Calculated properties

Crystal & Symmetry & Method & Result & observed \\
\hline
Cu3TaTe4 & P-42m, #111 & r2SCANh & calculated Eg (direct) 1.37 eV; density ρ 6.66 g/cm³; energy relative to competing phases 76 meV per atom & - \\
RaBaSrPbTe4 & Pmma, #51 & r2SCAN+rVV10 & calculated Eg (direct) 1.91 eV & - \\
KBaPbTaO6 & F-43m, #216 & HSE06 & calculated Eg (direct) 3.27 eV; density ρ 7.77 g/cm³; energy relative to competing phases 12 meV per atom & - \\
Sr3LaBi3 & C2, #5 & HSE06 & calculated Eg (direct) 0.91 eV & - \\
CuAl2GeSiAs5 & C2, #5 & HSE06 & calculated Eg (direct) 1.35 eV; density ρ 4.48 g/cm³; energy relative to competing phases 15 meV per atom & - \\
TiNbO4 & Pc, #7 & r2SCAN+U & calculated Eg (direct) 0.74 eV & - \\
ZnGa2GeN4 & I-4, #82 & HSE06 & calculated Eg (direct) 2.83 eV; calculated band gap with SOC 2.83 eV & ZnGa2GeN4 (alloy, P63mc): band gap = 3.02 eV \\
LuScPdB3C3Bi & R3, #146 & HSE06 & calculated Eg (direct) 0.47 eV & - \\
Ca3Al2Ge3O12 & C2 & HSE06 & calculated Eg (direct) 5.30 eV & Ca3Al2Ge3O12 (garnet, Ia-3d): optical gap = 6.0 eV (approximate, absorption edge near 210 nm, diffuse reflectance) \\
In7As3Te6 & F222, #22 & HSE06 & calculated Eg (direct) 0.89 eV; density ρ 5.51 g/cm³; energy relative to competing phases 7 meV per atom & - \\
AlSb & Cm & HSE06 & calculated Eg (direct) 1.39 eV & AlSb (F-43m): smallest direct gap = 2.2 eV \\
AlBO3 & P6322, #182 & HSE06 & calculated Eg (direct) 5.93 eV & - \\